Computed values

## RuIr2NiSi8 in Cmmm
rev-vdW-DF2 results
electronic DOS in a window of about ±0.4 eV centered on the Fermi energy: 0.355 states/eV per atom

## wurtzite gallium mononitride, Li_i^{0} defect, +2% biaxial (0001) strain, 36-atom supercell, Ga-rich conditions
PET-OMat-S (machine-learned potential) results
energy of formation: 0.9 eV

## InGaZnO4 (indium gallium zinc oxide) in R3m, Ga_In^{0} defect, calculated in a cell of 28 atoms
DFT (PBEsol) results
avg. 1NN radial relaxation around the defect (+ outward, − inward): -0.119 Å
largest displacement of a host atom: 0.123 Å

## vacancy-ordered double perovskite cesium chlorostannate(111) surface, film 17.9 angstroms in thickness
DFT (PBEsol) results
theoretical energy band gap: 2.7 eV
measured: bulk Cs2SnCl6 (cubic vacancy-ordered double perovskite, Fm-3m): optical gap = 3.97 eV (powder, UV-visible reflectance/absorption)

## Hg6Se5Te in P3m1, neutral Hg vacancy (site 5 of 6), 36-atom cell, from the pure elements
MACE-MPA-0 (machine-learned potential) results
energy of formation: 1.3 eV

## LiMnAs in P4/nmm, (100) surface, 5.7 Å film
DFT (PBEsol) results
remark: not the ground state
E_surf: 0.8 J/m^2

## ordered In0.5Ga0.5As0.5Sb0.5(11-20) surface in P3m1, film 8.7 angstroms in thickness
DFT (PBE) results
E_surf: 0.2 J/m^2

## monoclinic InGaO3
DFT (PBEsol) results
length of lattice vector a: 13.00 Å
b-axis lattice constant: 3.230 Å
length of lattice vector c: 6.015 Å
crystallographic density Dx: 6.248 g/cc
average nearest-neighbor distance ⟨dNN⟩: 1.902 Å
conventional unit cell angle β: 101.8 °